| Formula | Symmetry | Case | lab value | Functional | Result |
|---|---|---|---|---|---|
| NbWS₂Se₂ | - | atomically thin sheet | - | GGA-PBEsol | density of states within about 0.2 eV of the Fermi level 0.551 states/eV per atom |
| chalcopyrite ZnSnAs₂ | - | 1.5 GPa | ZnSnAs2 (I-42d) at ambient pressure: volume = 25.04 Å³/atom (diffraction) | GGA-PBE | volume 26 Å³/atom |
| SrPbHf₂O₆ | P4/mmm | - | - | GGA-PBE | volume 14 Å³/atom |
| ordered In₀.₅Sc₀.₂₅Al₀.₂₅N | Cm | - | - | GGA-PBE | mean distance from the Sc site to its 4 nearest neighbours 2.119 Å |